tetragonal Zn₃TiZr₂ (P4/mmm, #123)
functional: HISS
calculated band gap: 0.00 eV

Bi4Te3S3 (Pmn21)
functional: EV93
calculated band gap: 1.01 eV
measured: Bi2Te1.5S1.5 (alloy, R-3m): band gap = 0.2 eV (ARPES at 10-80 K)

orthorhombic AlCa₂Si (Amm2, #38)
functional: HISS
calculated band gap: 0.00 eV

bismuthinite (Bi2S3) (Pnma)
functional: rev-vdW-DF2
calculated band gap: 1.22 eV
measured: band gap = 1.3 eV (direct)

Zr3ZnN (Cmcm), (110) surface, 9.5 Å film
functional: HSE06
calculated band gap: 0.00 eV

BeZnS2 (Cm)
functional: HSE06
calculated band gap: 3.83 eV

Ta2W9Mo (P-3m1), (10-10) surface, 11.6 Å film
functional: HSE06
calculated band gap: 0.00 eV

rhombohedral Ni₄Sc₃Y (R3̄m, #166)
functional: HSE06
calculated band gap: 0.00 eV

monoclinic VZr₂Se₆ (C2/m, #12)
functional: vdW-DF2
calculated band gap: 0.00 eV

Ti2TaIr (P4/mmm)
functional: PBEsol
calculated band gap: 0.00 eV

tetragonal PbAgSeF(100) slab (P4/nmm, #129), 4.1 Å thick layer
functional: r2SCAN
calculated band gap: 1.87 eV

RhBi2 (P21/c)
functional: HSE06
calculated band gap: 0.00 eV
measured: RhBi2 (phase not stated): band gap = 0 eV (a metal, no gap)

hexagonal Pd₂PtY₃Mg₃ (P6̄2m, #189)
functional: WC
calculated band gap: 0.00 eV

monoclinic Al₃Cu₇(100) slab (C2/m, #12), 19.2 Å thick layer
functional: TASK
calculated band gap: 0.00 eV

hexagonal Sn₅Mg(101̄0) slab (P6̄2m, #189), 9.8 Å thick layer
functional: PBEsol
calculated band gap: 0.00 eV

orthorhombic Pd₆Sc₃InLuY (Imm2, #44)
functional: r²SCAN+D3(BJ)-ATM
calculated band gap: 0.00 eV

monoclinic NaPSe₃(110) slab (C2/m, #12), 12.0 Å thick layer
functional: revTPSS
calculated band gap: 1.55 eV

Pt3Ag5 (P4/mmm), (110) surface, 9.9 Å film
functional: BLYP
calculated band gap: 0.00 eV

orthorhombic CoYGe₂(100) slab (Cmcm, #63), 4.1 Å thick layer
functional: SG4
calculated band gap: 0.00 eV

cubic RhSrKH₆ (F4̄3m, #216)
functional: HSE06
calculated band gap: 4.38 eV

hexagonal Sn₃Mg₆Ba₂(101̄0) slab (P6̄2m, #189), 22.7 Å thick layer
functional: HISS
calculated band gap: 0.00 eV

PdAg₂F₄, thin (010)-oriented layer, roughly 9 angstroms thick, using the ordered phase's crystallographic axes, outermost fluorine atoms replaced by chlorine
functional: HSE06
calculated band gap: 2.98 eV

FeCo2Ni (P4mm), (110) surface, 5.2 Å film
functional: HISS
calculated band gap: 0.00 eV

tetragonal Al₅Pd₄Co(101) slab (P4/mmm, #123), 8.7 Å thick layer
functional: PBEsol+DMFT
calculated band gap: 0.00 eV